Computed values

CuInSe2 in P-4m2 by DFT (PBEsol) → elastic constant C44 31.11 GPa, ν (Hill average) 0.343, polycrystalline longitudinal sound velocity 4.016 km/s, speed of sound (shear waves, polycrystal) 1.966 km/s, θD from the mean sound velocity 227.4 K [lab value: CuInSe2 (I-42d): Poisson's ratio = 0.35 (polycrystal, 295 K, from pulse-echo speeds of sound); CuInSe2 (chalcopyrite, I-42d): Debye temperature = 218 K; CuInSe2 (diamond-like, I-42d): longitudinal speed of sound = 3.77 km/s (literature experiment), transverse speed of sound = 2.1 km/s (literature experiment)]
SrCu3O4 in P4/mmm by SevenNet-l3i5 (machine-learned potential) → elastic constant C44 16.75 GPa, ν (Hill average) 0.306, polycrystalline longitudinal sound velocity 5.063 km/s, speed of sound (shear waves, polycrystal) 2.675 km/s, θD from the mean sound velocity 371.3 K
Ca2MgF6 in I4/mmm by WC → elastic constant C44 -585.6 GPa
Ti4Mo4C3N in I4mm by MACE-MPA-0 (machine-learned potential) → elastic constant C44 109.8 GPa, ν (Hill average) 0.283, polycrystalline longitudinal sound velocity 7.376 km/s, speed of sound (shear waves, polycrystal) 4.058 km/s, θD from the mean sound velocity 585.3 K
HfCuAg in I4mm by PET-OMat-S (machine-learned potential) → elastic constant C44 55.52 GPa, ν (Hill average) 0.395
HfMnRu2 in P4/mmm by MACE-MPA-0 (machine-learned potential) → elastic constant C44 115.7 GPa, ν (Hill average) 0.269, polycrystalline longitudinal sound velocity 5.443 km/s, speed of sound (shear waves, polycrystal) 3.059 km/s, θD from the mean sound velocity 408.7 K
Ti3Si5C8 in P3m1 by PET-MAD-S 1.6 (machine-learned potential) → elastic constant C44 74.71 GPa, ν (Hill average) 0.257, polycrystalline longitudinal sound velocity 9.744 km/s, speed of sound (shear waves, polycrystal) 5.573 km/s, θD from the mean sound velocity 819.8 K
Ti3Ir2NiAl3 in P-62m by MACE-MPA-0 (machine-learned potential) → elastic constant C44 82.77 GPa, ν (Hill average) 0.296, polycrystalline longitudinal sound velocity 5.367 km/s, speed of sound (shear waves, polycrystal) 2.889 km/s, θD from the mean sound velocity 390.9 K
Ca3AgGa2 in P4/mmm by MACE-MPA-0 (machine-learned potential) → elastic constant C44 29.28 GPa, ν (Hill average) 0.211, polycrystalline longitudinal sound velocity 4.036 km/s, speed of sound (shear waves, polycrystal) 2.442 km/s, θD from the mean sound velocity 274.4 K
MgZrPdAg in F-43m by r2SCAN meta-GGA → elastic constant C44 42.23 GPa, ν (Hill average) 0.370, polycrystalline longitudinal sound velocity 4.596 km/s, speed of sound (shear waves, polycrystal) 2.090 km/s, θD from the mean sound velocity 267.2 K
Ba2SrGa2 in P-3m1 by MACE-MPA-0 (machine-learned potential) → elastic constant C44 11.23 GPa, ν (Hill average) 0.228, polycrystalline longitudinal sound velocity 2.568 km/s, speed of sound (shear waves, polycrystal) 1.525 km/s, θD from the mean sound velocity 148.8 K
Sr2ScNbO6 in Fm-3m by vdW-DF2 → elastic constant C44 80.44 GPa, ν (Hill average) 0.246, polycrystalline longitudinal sound velocity 7.357 km/s, speed of sound (shear waves, polycrystal) 4.270 km/s, θD from the mean sound velocity 584.3 K